First-principles data

K2SnCl6 [P21/c] by DFT (LDA) (remark: doubtful) → hole eff. mass (directional harmonic avg.) 1.941 m0
TaNbC2 [P-6, hexagonal] by PET-MAD-S 1.6 (machine-learned potential) → incompressibility 264 GPa
Be2ZnCd3SSe5 [P3m1, trigonal] by DFT (PBE) → E_f -0.60 eV/atom
Li2NbBiO6 [R3, rhombohedral], R3 atomic arrangement with 60% mixed pairs by PET-OMAD-S (machine-learned potential) → ΔE relative to the R3 ordered structure (70% unlike pairs) 16.73 meV per atom
Ti3AlN [Pm-3m], +1% uniaxial strain along [110] by DFT (LDA) (remark: without LO-TO splitting) → top zone-centre optical mode 695 cm^-1
MgCd2HgTe4 [Amm2] by DFT (PBE) → a 4.676 angstrom, b-axis lattice constant 9.322 angstrom, c lattice constant 13.19 angstrom, mass per unit volume 5.545 g/cm^3, mean nearest-neighbour (NN) spacing 2.847 angstrom
AgCuHgI4 [P222], -1% biaxial strain in the (001) plane by GFN1-xTB (tight binding) → atomic volume 36.0 Å³ per atom
CuZr [Cm, monoclinic], ε_biax = -1.2% in the (100) plane by DFT (PBEsol) → maximum distance from Cu to its first-shell neighbors 3.250 angstrom, strain perpendicular to the (100) plane 1.958 %
TaTi3Ge4Si4 [C2, monoclinic] by DFT (PBE) → mean density of states in a window of roughly ±0.4 eV centred on EF 0.311 states/eV per atom
PbSn3O4 [Cm, monoclinic] by rev-vdW-DF2 → electron band mass 0.31 m0
LuIn3 [Pm-3m, cubic] by DFT (PBEsol) → mass per unit volume 9.317 g/cm^3, mean nearest-neighbour (NN) spacing 3.199 angstrom, a 4.524 angstrom, mean distance between the indium site and the 12 closest atoms 3.199 angstrom [experiment: a = 4.553 Å (diffraction)]
WMo3S6Se2 [P3m1, trigonal], ε_biax = +3% in the (0001) plane by PBE+D3(BJ) → elastic strain energy 24.72 meV per atom, average in-plane stress (tensile positive) 7.210 GPa
Dy2Co3Cu9Si7 [P-6, hexagonal] by DFT (PBE) → E_f -0.34 eV/atom
Cu3VO4 [I-42m, tetragonal] by DFT (r2SCAN) → electron band mass 0.59 m0
Au3VSe3S [R3m, rhombohedral] by SevenNet-l3i5 (machine-learned potential) → atomic volume 30.3 Å³ per atom
InGaPSb [P3m1], -2.4% biaxial strain in the (0001) plane by DFT (PBEsol) → atomic volume 25.9 Å³ per atom